Calculated properties

We ran HSE06 hybrid DFT on tetragonal Hf3ZrO8 (space group I-42m) and found that its calculated smallest direct gap is 6.19 eV and its calculated SOC-corrected band gap is 6.16 eV.
We ran an optimally tuned hybrid (PBE-based) on monoclinic Ca3MoO6 (space group P2_1/c) and found that its short-range HFX fraction α_SR (tuned) is 21.3 % and its spatial spread of the Wannier orbital on which the hybrid functional is tuned is 1.24 Å².
When cubic MnFeCoNi (space group F-43m) is calculated with r2SCAN meta-GGA, the bulk modulus B_0 is 170 GPa.
When β-tin germanium is calculated with r2SCAN meta-GGA, the formation energy per atom is 0.4 eV per atom.
When Cs2Pd3S4 (C2/m) is measured, the volume is 25.94 Å³/atom (diffraction). When Cs2Pd3S4 (space group Fmmm) is calculated with r2SCAN meta-GGA, the volume is 27 Å³/atom.
We ran r2SCAN+rVV10 on tetragonal TaCuGe2 (space group P4/nmm) and found that its rigidity modulus is 85 GPa and its tensile modulus is 218 GPa.
We ran r2SCAN meta-GGA on cubic beryllium telluride (space group F-43m) (face: (0 0 1)) and found that its γ_(001) for the most stable termination is 0.566 J/m2.
We ran r2SCAN meta-GGA on triclinic PtSc7B24O48 (space group P1) (remark: the magnetic order is undecided) and found that its net magnetization is 0.0 μB per atom.
We ran r2SCAN meta-GGA on a (101) slab of tetragonal Ti4Nb3Al9 (space group P4/mmm) (remark: on the Ti2NbAl5 side of (101), next to Nb and Ti) and found that its dissociative chemisorption energy of NH3 with fragments on neighbouring sites at the r²SCAN level is -2.08 eV.
When cubic Ba4As3 (space group I-43d) is calculated with r2SCAN meta-GGA, the mass density is 5.16 g/cc, the energy relative to competing phases is 46 meV per atom, the cohesive energy is 3.69 eV per atom and the density of states at the Fermi level is 1.24 per eV per atom.
When the (101) surface of Cu3AsSe2S2 (space group C2) is calculated with RPBE (remark: on (101), C next to Se, O to As and Cu), the dissociative chemisorption energy of CO2 with fragments on neighbouring sites at the RPBE level is 1.87 eV.
When monoclinic zirconium molybdate (space group C2/m) is calculated with DD-r2SCANH with spin-orbit coupling, the calculated band-gap energy is 5.2 eV.
When La5Te4I (space group R-3m) is calculated with r2SCAN meta-GGA, the rigidity modulus is 20 GPa and the tensile modulus is 53 GPa.
We ran r2SCAN, from the Fermi surface on MgNiAl4 (space group Pmma) and found that its directionally averaged Drude plasma energy is 5.05 eV.
We ran r2SCAN+rVV10 on Mg2Ga2Te5 (space group P-3m1) and found that its formation energy per atom is -0.6 eV per atom.
We ran RPBE on MgPt5 (space group Cmmm) (compare: elements) and found that its volume V from the Hammer–Hansen–Nørskov functional (RPBE) is 15.87 Å³/atom and its energy of formation E_f at the RPBE level is -0.400 eV per atom.